At the LDA+SOC level, BaCo2F6 (space group P-31m, trigonal) shows a maximum site-projected spin moment of 2.640 μ_B and a largest orbital moment magnitude on any atom of 0.510 μ_B. According to MS-PBEl, Cs2MnI5Br (space group I4mm, tetragonal) has a maximum site-projected spin moment of 3.385 μ_B. According to PBEsol0, La2CrMoO8 (space group C2) (+1% uniaxial strain along [001]) has a maximum site-projected spin moment of 1.854 μ_B. According to HSE06, spinel MgV2O4 (space group Fd-3m) (remark: not the ground state) has a maximum site-projected spin moment of 1.867 μ_B. When MgV2O4 (Fd-3m) is measured, the ordered moment is 0.47 μB (for V, the component along c, at a low temperature, by neutron diffraction, on a single crystal). At the r2SCAN+rVV10 level, Na2AuCoO4 (space group Cm) (+0.75% biaxial strain in the (100) plane) shows a maximum site-projected spin moment of 1.621 μ_B, an E_strain of 0.540 meV per atom and an average in-plane normal stress (+ tensile, − compressive) of 0.843 GPa. According to LDA+U+SOC, stannite CuMn2InSe4 (-2.25% equibiaxial strain in (001)) has a maximum site-projected spin moment of 4.493 μ_B and a largest orbital moment magnitude on any atom of 0.007 μ_B. According to AM05, AcCuTeO6 (space group P312) has a maximum site-projected spin moment of 0.871 μ_B. At the PBEsol+SOC level, MnScAlS2Se2 (space group P1, triclinic) shows a maximum site-projected spin moment of 4.247 μ_B and a largest orbital moment magnitude on any atom of 0.009 μ_B.